When HfNF [F-43m] is calculated with PBE+U, the volume is 12 Å³/atom.
When tetragonal Co2 Mn1 O4 [I41/amd, tetragonal] is calculated with PET-OMat-S (machine-learned potential), the volume is 10 Å³/atom.
We ran rev-vdW-DF2 on hexagonal C2 Si1 Ti1 [P63mc, hexagonal] and found that its volume is 12 Å³/atom.
We ran SevenNet-0 (machine-learned potential) on cubic Ba3 S1 Si1 [Pm-3m, cubic] and found that its volume is 41 Å³/atom.
We ran SevenNet-l3i5 (machine-learned potential) on InH3 [Pm-3m] and found that its volume is 14 Å³/atom.
When monoclinic O7 P2 V1 [P21/c, monoclinic] (-2.4% biaxial strain in the (001) plane) is calculated with PBEsol, the volume is 13 Å³/atom. Experimentally, unstrained O7 P2 V1 (P21) has a volume of 12.38 Å³/atom (diffraction).
We ran PBEsol on Fe3Co2Pt [P-3m1] and found that its volume is 12 Å³/atom.
We ran LDA on trigonal Cd2 Mg2 Se3 Te1 [P3m1, trigonal] (+3.6% biaxial strain in the (0001) plane) and found that its volume is 29 Å³/atom.
When cubic Ba2 O6 Sn1 Ti1 [Fm-3m, cubic] (at 9 GPa) is calculated with PET-OMAD-S+D3(BJ) (machine-learned potential), the volume is 12 Å³/atom.
We ran PET-OMAD-S (machine-learned potential) on pre-perovskite PbTiO3 [I4/m] and found that its volume is 15 Å³/atom. In the lab, it shows a volume of 14.65 Å³/atom (293 K, diffraction).
When monoclinic La1 Na1 Nb1 O6 Sc1 [C2/m, monoclinic] (+1% uniaxial strain along [100]) is calculated with r2SCAN, the volume is 13 Å³/atom.
When tetragonal zirconium oxide [P42/nmc, tetragonal] (+2% uniaxial strain along [110]) is calculated with LDA, the volume is 11 Å³/atom. As measured, unstrained ZrO2 (P42/nmc) has a volume of 11.13 Å³/atom (diffraction).
When trigonal ordered Ga0.5Al0.5N [P3m1, trigonal] (+0.5% biaxial strain in the (10-10) plane) is calculated with PET-MAD-S 1.6 (machine-learned potential), the volume is 11 Å³/atom.
We ran r2SCAN on Ca3Ga8 [Immm] (+1% biaxial strain in the (001) plane) and found that its volume is 22 Å³/atom.
We ran LDA on WC-type niobium mononitride [P-6m2, hexagonal] (+1.5% biaxial strain in the (0001) plane) and found that its volume is 11 Å³/atom. Experiment gives unstrained NbN (P-6m2) a volume of 10.44 Å³/atom (diffraction).
When bcc niobium metal is calculated with r2SCAN, the volume is 18 Å³/atom. Measurements on it find a volume of 18.07 Å³/atom (diffraction).